Compound; Symmetry; Case; Functional; Remark; Result; experiment
Ba3IrO6; C2/m, No. 12; -1.2% biaxial strain in the (010) plane; vdW-DF-cx; -; largest spin moment on one atom 1.431 μB; -
NbCu3; Pm-3m, No. 221; -; DFT-r2SCAN; doubtful; largest spin moment on one atom 1.123 μB; -
CrAsSe4; C2/m, No. 12; spins up-up-down; DFT-HSE06; -; largest spin moment on one atom 2.953 μB; -
C10H12Br2CuN4O2; P-1, No. 2; -; PBEsol+SOC; -; "largest spin moment on one atom 0.459 μB; largest orbital moment on one atom, in size 0.012 μB"; -
K2CrSe2; Ibam, No. 72; -; DFT-HSE06; "not the ground state; doubtful: it relaxed to a cell whose proportions differ from the given one's by over 8%"; largest spin moment on one atom 3.661 μB; -
BaAg2MnO4; I222; -; MS1; -; largest spin moment on one atom 2.600 μB; -
La3FeInS7; P6_3, No. 173; -; DFT-PBEsol; not the ground state; largest spin moment on one atom 3.216 μB; -
Pd9NiAg2; P4/mmm, No. 123; -2% biaxial strain in the (001) plane; DFT-PBEsol; doubtful: the k-mesh, or the interpolation on it, may be too coarse; largest spin moment on one atom 0.774 μB; -
Ca3NiO4; R-3c, No. 167; -; DFT-HSE06; -; largest spin moment on one atom 1.476 μB; -
ScVTa2O8; P2, No. 3; -1.5% biaxial strain in the (001) plane; DFT-r2SCAN; -; "largest spin moment on one atom 1.823 μB; energy relative to the unstrained cell 6.100 meV/atom; mean in-plane stress, positive in tension -5.457 GPa"; -
Sr2FeO4; I4/mmm, No. 139; spins up-down-up-down; DFT (LDA); -; largest spin moment on one atom 2.391 μB; Sr2FeO4 (I4/mmm): ordered moment 2.65 μB (for Fe, 1.8 K, neutron powder diffraction)
rosiaite-type NiSb2O6; P-31m; at 4.5 GPa; DFT (LDA); -; largest spin moment on one atom 1.594 μB; NiSb2O6 (P42/mnm) at ambient pressure: ordered moment 1.6 μB (for Ni, 1.5 K, neutron powder diffraction)